Computed values

Within PBE0, spinel magnesium orthogermanate (at the lattice parameters of Mg2SiO4) is found to have a computed VBM–CBM gap of 6.5 eV. Measurements on Mg2GeO4 (spinel, Fd-3m) find an optical gap of 5.1 eV (film, spectroscopic ellipsometry).
CoTi2O4 in Fd-3m was studied in DFT (LDA), where its computed VBM–CBM gap equals 0.0 eV.
Within DFT-HSE06, ordered Cd0.2Hg0.8Se in No. 82 ((001) biaxial strain, ε = -4.5%) is found to have a computed VBM–CBM gap of 0.0 eV.
MgPb3Se2Te2 in No. 65 was studied in optB88-vdW, where its computed direct band gap equals 0.516 eV.
Within DFT-PBEsol, CrMnPd6 in No. 123 (at the lattice parameters of CrMnNi6) is found to have a ⟨dNN⟩ of 2.467 Å and a mean Pd-site bond distance (CN = 12) of 2.472 Å.
Within vdW-DF, ordered Mg0.25Hg0.75Te in No. 38 is found to have a volume of 39 Å³ per atom.
Within HSE06@PBE, lanthanum fluoroselenide in No. 194 is found to have a computed direct band gap of 2.809 eV. In the lab, it shows a band gap of 2.81 eV (powder, diffuse reflectance).
hexagonal gadolinium sesquioxide ((11-20) biaxial strain, ε = +0.8%) was studied in DFT-PBEsol, where its directional harmonic mean hole mass ⟨1/mh*⟩⁻¹ equals 1.013 mₑ, its largest local spin magnetic moment μ_spin equals 6.778 Bohr magnetons, its total energy per atom referenced to zero strain equals 0.876 meV atom⁻¹ and its mean biaxial stress (tension positive) equals 1.465 GPa.
Within SCAN, Co2NiAl in No. 225 (-0.8% [111] uniaxial strain) (remark: doubtful) is found to have a total energy per atom referenced to zero strain of 1.084 meV atom⁻¹ and a uniaxial stress σ (positive in tension) of -3.224 GPa.
Mn5B2 in No. 15 (+3% [010] uniaxial strain) was studied in PBEsol+DMFT, where its computed VBM–CBM gap equals 0.0 eV.
Within DFT-PBEsol, NaLiBeGeSe4 in No. 82 (+1% strain along [001], no Poisson relaxation) is found to have an electron effective mass of 0.66 mₑ.
Within r2SCAN+rVV10, CoPdAs in No. 129 is found to have an electronic density of states near the Fermi level (within about 0.2 eV) of 0.210 states/eV per atom.
Te in C2/c was studied in r2SCAN+D3(BJ), where its electron effective mass equals 0.61 mₑ. Experimentally, Te (P3121) has an electron mass of 0.08 m_e (density-of-states).
FeCoPdNi in No. 10 ((001) biaxial strain, ε = +0.5%) was studied in LAK (remark: doubtful: the run may have ended in a false, metastable or unconverged electronic or spin state), where its net magnetization equals 1.5 μB per atom. Experimentally, unstrained Fe0.25Co0.25Ni0.25Pd0.25 (alloy, Fm-3m) has a saturation moment per atom of 1.458 μB (50 K, isothermal magnetization curve).
Within vdW-DF, ordered Tl2CSe0.5S2.5 in No. 5 (remark: doubtful: it includes the strain energy of another functional's geometry) is found to have a heat of formation of -0.3 eV/atom.
C2Cl4N3P in No. 63 (at 0.5 GPa) was studied in r2SCAN+D3(BJ), where its computed VBM–CBM gap equals 3.9 eV.
Ti2Sn in No. 194 was studied in DFT-HSE06, where its second-order elastic constant C44 equals 62.01 GPa, its Poisson's ratio νH in the Hill approximation equals 0.261, its vL (polycrystal) equals 5.854 km/s, its transverse elastic wave velocity in the polycrystal equals 3.331 km/s and its elastic-constant Debye temperature TD equals 421.2 K.
ordered ZnSi0.75Ge0.25O3 in No. 2 (at 2.5 GPa) was studied in DFT-r2SCAN, where its computed direct band gap equals 4.131 eV.
Within HSE06+D3(BJ), SiI3F in Pnma (at 4.5 GPa) (remark: doubtful) is found to have a directional harmonic mean hole mass ⟨1/mh*⟩⁻¹ of 0.767 mₑ.
Within DFT-r2SCAN, β-Y2NCl3 in No. 12 (-1.2% [010] uniaxial strain) is found to have a directional harmonic mean hole mass ⟨1/mh*⟩⁻¹ of 2.582 mₑ, a total energy per atom referenced to zero strain of 0.995 meV atom⁻¹ and a uniaxial stress σ (positive in tension) of -1.103 GPa.
BaRh3Zn2 in P6/mmm (-1.2% biaxial strain in the (0001) plane) was studied in DFT (LDA), where its total energy per atom referenced to zero strain equals 3.826 meV atom⁻¹ and its mean biaxial stress (tension positive) equals -2.900 GPa.
CaPb2Te2Se in Immm was studied in DFT-PBEsol, where its incompressibility equals 46 GPa.
Within SevenNet-l3i5 (machine-learned potential), RhNi4 in I4/mmm is found to have an incompressibility of 206 GPa.
Within HSE06+D3(BJ), oxygen in No. 12 (at 3 GPa) (remark: doubtful) is found to have an electron effective mass of 1.20 mₑ.
Cs2TaBr4I2 in I4/mmm was studied in SevenNet-l3i5 (machine-learned potential), where its volume equals 41 Å³ per atom.
Within DFT-PBEsol, Ru2NiGa2 in I4mm is found to have an electronic density of states near the Fermi level (within about 0.2 eV) of 1.281 states/eV per atom.
Within MGGAC, NpSn3 in No. 123 ((100) biaxial strain, ε = +0.5%) is found to have a net magnetization of 0.0 μB per atom.
Within WC, C40 titanium disilicide in No. 180 (at 4.5 GPa) is found to have an electronic density of states near the Fermi level (within about 0.2 eV) of 0.389 states/eV per atom.
Within DFT-r2SCAN, Zr2InN MAX phase (-0.5% [0001] uniaxial strain) is found to have an electronic density of states near the Fermi level (within about 0.2 eV) of 0.406 states/eV per atom, a total energy per atom referenced to zero strain of 0.201 meV atom⁻¹ and a uniaxial stress σ (positive in tension) of -0.864 GPa.
pyrite-type silicon(IV) oxide was studied in DFT-HSE06, where its heat of formation equals -2.4 eV/atom. As measured, SiO2 (phase not stated) has a formation enthalpy of -217.7 kcal/mol (298 K, crystalline).
PbSnS2 in No. 38 (at the lattice parameters of PbSnSe2) was studied in r2SCAN+rVV10, where its ⟨dNN⟩ equals 2.609 Å and its first-shell ⟨d⟩ at the S site equals 2.897 Å.
Within DFT (LDA), Zr2ZnAl in No. 47 is found to have a heat of formation of -0.4 eV/atom.